Crystal, Symmetry, Method, Remark, Volume per atom [Å³/atom], lab value
PbTi3O7, P21/m, MACE-MPA-0+D3(BJ) (machine-learned potential), -, 12.3, -
cubic MgZrPd2, Fm-3m, r2SCAN+D3(BJ)-ATM, -, 17.1, -
orthorhombic Fe3Ni, Immm, EAM (force field), -, 11.2, -
orthorhombic NbMoPd4, Pmmm, PET-MAD-S 1.6 (machine-learned potential), -, 15.2, -
tetragonal Y6Cu4AgAu, I4/mmm, WC, -, 20.7, -
cubic NbMnNiGa, F-43m, DFT-LDA, -, 12.6, -
monoclinic Ga2PSb, C2/m, DFT (r2SCAN), -, 20.1, -
monoclinic Mn2FePtPd8, Cm, DFT (r2SCAN), -, 14.7, -
Pd5Sn, R32, rev-vdW-DF2, -, 16.1, -
Fe2CoPt3, P2/m, DFT (r2SCAN), -, 13.8, -
L12 USn3, -, DFT (PBEsol), not the ground state, 23.4, volume 24.38 Å³/atom (diffraction)
cubic Tl2MnBr6, Fm-3m, DFT (r2SCAN), -, 30.0, -